Measurements on Se2Si (Ibam) find a volume of 28.25 Å³/atom (diffraction). At the r2SCAN+D3(BJ) level, orthorhombic Se2Si shows a volume per atom of 28.0 Å3/atom.
As measured, Ba2Cu3LaO7 (La-123 structure, Pmmm) has a = 3.923, c = 11.782 Å (X-ray diffraction, on the paper's own axes). At the DFT-PBE level, orthorhombic Ba2Cu3LaO7 (-1% uniaxial strain parallel to [001]) shows a lattice parameter a of 3.923 Å, a b of 3.991 Å, a cell length c of 11.80 Å, a ρ of 6.434 g cm⁻³, a mean nearest-neighbour distance of 2.130 Å and a minimum distance from Cu to its nearest neighbors of 1.870 Å.
According to GW (G0W0@LDA), O4SiTi (Cmmm) has a theoretical bandgap energy of 2.87 eV.
In the lab, unstrained SZn (2H, P63mc) shows a band gap of 3.91 eV (2 K, gap at Gamma). According to DFT (r2SCAN), 2H-SZn ((0001) biaxial strain, ε = -1%) has a theoretical bandgap energy of 2.80 eV.
According to SevenNet-l3i5 (machine-learned potential), a sheet of Ge2SSe (-1% biaxial strain in its plane) has a total energy per atom referenced to zero strain of 1.048 meV per atom and an average in-plane stress (tensile positive) of -0.426 N/m.
At the PBE+U level, LiMnO4Rh (Imma) shows a ΔEf of -1.80 eV atom⁻¹.
At the DFT (LDA) level, LaZn (Pm-3m) shows an electronic DOS in a window of about ±0.2 eV centered on the Fermi energy of 0.961 states/eV per atom and an average Fermi velocity of 4.556 10⁵ m/s.
According to PET-OMat-S (machine-learned potential), LiZnSb (P63mc) (-1.2% uniaxial strain along [010]) has a volume per atom of 20.6 Å3/atom.
At the DFT-PBEsol level, MnSnTa2O8 (C2/m) (+2.4% biaxial strain in the (100) plane) shows a total magnetic moment per atom of 0.42 μB/atom.
At the SevenNet-l3i5 (machine-learned potential) level, B8CoMn (P2/m) ((001) biaxial strain, ε = -1.5%) shows a total energy per atom referenced to zero strain of 4.379 meV per atom and an average in-plane normal stress (+ tensile, − compressive) of -6.392 GPa.
At the PBE+D3(BJ) level, SSeW (P-6m2) ((0001) biaxial strain, ε = -1%) shows a lattice parameter a of 3.183 Å, a cell length c of 12.51 Å, a ρ of 8.921 g cm⁻³, a mean nearest-neighbour distance of 2.467 Å, a minimum distance from S to its nearest neighbors of 2.414 Å and a longest S–X distance (X = first-shell neighbor) of 2.414 Å.
At the DFT-PBEsol level, AgBrSeSr (P4/nmm) shows a CBM effective mass of 0.17 m_e.